crystal; symmetry; experiment; theory; formation energy per atom [eV atom⁻¹]
GeCl3F; Cmc2_1, No. 36; -; r2SCAN+rVV10; -1.49
Y4RuAg; F-43m, No. 216; -; DFT (r2SCAN); -0.27
TiS2; P63/mmc; TiS2 (P-3m1): formation enthalpy -407 kJ/mol (powder, thermochemical tables of Kubaschewski et al.); r2SCAN+rVV10; -1.49
MgRh2Bi; Fm-3m, No. 225; -; DFT (r2SCAN); -0.29